First-principles data

tetragonal NbReO6(001) (P-421m) by HSE06, as a correction to r²SCAN+rVV10 => IP (HSE06) 9.14 eV, EA (HSE06, most stable surface) 5.79 eV
orthorhombic MgNiTa4O12(201) (Cmmm) by DFT (r2SCAN) => surface energy per unit area 1.33 J m-2
trigonal Ba3Ga3PaGe2O14 (P321) by hybrid DFT (HSE06) => calculated smallest direct gap 5.32 eV
Sn2Se3 (P21/m) by r²SCAN+rVV10 => net magnetization 0.00 μB/atom
rhombohedral Cu3S2 (R3m) by DFT (PBEsol) => density 5.58 g/cm³, formation energy with respect to competing phases 36 meV atom⁻¹, D(E_F) 0.57 per eV per atom
Ni3Cd2Ga2 (I4/mmm) by DFT (r2SCAN) => B_0 120 GPa
rhombohedral TiS2 (R-3m) by r²SCAN+rVV10 => mean atomic volume 19.3 A^3/atom; vs observed: TiS2 (C2/m): volume 39.12 Å³/atom (diffraction)
rhombohedral Ru5Pd2 (R-3m) by DFT (r2SCAN) => net magnetization 0.00 μB/atom
orthorhombic Ni4Nb2O9 (Pbcn) by r²SCAN+U => heat of formation -2.07 eV atom⁻¹
hexagonal Re7CN2 (P-6m2), element: N, hole: whole by r²SCAN, with a whole hole => position of the first maximum in the first derivative of the full-core-hole N K-edge XAS spectrum 399.0 eV, position of the first N K-edge XANES peak (full core hole) 401.0 eV, N K-edge XANES first-peak cross section (full core hole) 2.095 Mb, photon energy of the most intense N 1s NEXAFS resonance with a full core hole 401.0 eV
LiTlBa2Mg4W2O8(PO4)4 (C2), (001) surface, against: GaN by HSE06, as a correction to r²SCAN+rVV10 => IP (HSE06) 10.55 eV, EA (HSE06) 6.51 eV
orthorhombic SrTa6O16 (Amm2), V_O defect by the study of a defect (r²SCAN, against HSE06's band edges, with one trapped carrier's self-interaction removed) => E_f(V_O) at E_F = E_VBM + E_g/2 in the O-poor limit -1.17 eV
tetragonal LaNi4Sn2 (I4/mcm) by DFT (r2SCAN) => calculated energy gap 0.00 eV
monoclinic Tl2ThTe3 (P21/m) by r²SCAN+rVV10 => heat of formation -0.91 eV atom⁻¹
MoMn2FeSn8 (P422) by DFT (r2SCAN) => B_0 73 GPa
rhombohedral NaBiTe2 (R-3m) by r²SCAN+rVV10 => shear modulus μ 19 GPa, modulus of elasticity in tension 48 GPa